{"compound": "PtAg2S3", "space_group": "C2/m, monoclinic", "method": "r2SCAN+rVV10", "net spin moment [μB/atom]": 0.00}
{"compound": "Fe16ZrHf3Sc4", "space_group": "P-43m, cubic", "method": "r²SCAN", "V/N [Å3/atom]": 14.6}
{"compound": "In3Ir", "space_group": "Cmcm, orthorhombic", "method": "r²SCAN", "incompressibility [GPa]": 102}
{"compound": "TaMgLiO4", "space_group": "P4_122, tetragonal", "system": "neutral vacancy on the Ta sublattice (VTa), Ta-rich", "method": "r²SCAN", "energy of formation [eV]": 15.55}
{"compound": "HgBiO2Cl", "space_group": "P2_1/m, monoclinic", "method": "HSE06+D3", "dS/dΩ of the strongest Raman line with ω > 50 cm⁻¹ (HSE06) [10⁻⁹ per cm and steradian]": 358.3, "total Raman dS/dΩ (HSE06, non-LO modes with ω > 50 cm⁻¹) [10⁻⁹ per cm and steradian]": 1750.4, "integrated intensity of the strongest Raman mode normalized to the total spectral area, calculated with HSE06 [%]": 20, "highest zone-centre vibrational wavenumber from HSE06, excluding the LO shift [cm-1]": 564}
{"compound": "BiBS3(2-1-13) slab", "space_group": "R-3, rhombohedral", "method": "r2SCAN+rVV10", "remark": "perhaps lowered by a distortion", "γ_surf [J m⁻²]": 0.22}
{"compound": "La2SnO", "space_group": "C2/c", "system": "(010) surface", "method": "r²SCAN", "work function φ [eV]": 3.48}
{"compound": "Ta2Ba2O7", "space_group": "Immm, orthorhombic", "method": "r²SCAN", "net spin moment [μB/atom]": 0.00}
{"compound": "Ti2O3 (titanium(III) oxide)", "space_group": "Cmcm, orthorhombic", "method": "r2SCAN+U", "V/N [Å3/atom]": 10.9, "measured": "Ti2O3 (R-3c): volume 10.44 Å³/atom (diffraction)"}
{"compound": "Sr3Bi4Sb2O18", "space_group": "P321", "method": "r2SCAN+rVV10", "modulus of elasticity in shear [GPa]": 42, "modulus of elasticity [GPa]": 110}
{"compound": "FeMn4Ca5O10", "space_group": "C2/m, monoclinic", "method": "r2SCAN+U", "ΔEf [eV/atom]": -2.55}
{"compound": "Pa3GeSe2(001) slab", "space_group": "Immm, orthorhombic", "method": "r²SCAN", "remark": "on (001), next to Pa", "activation barrier Ea for dissociative adsorption of H2(g) calculated with the r2SCAN functional [eV]": 0.04, "dissociation barrier of adsorbed H2 (r2SCAN) [eV]": 0.31, "r2SCAN transition-state energy for H2 dissociation [eV]": 0.04, "r2SCAN dissociative adsorption energy of H2 (adjacent fragments) [eV]": -0.22}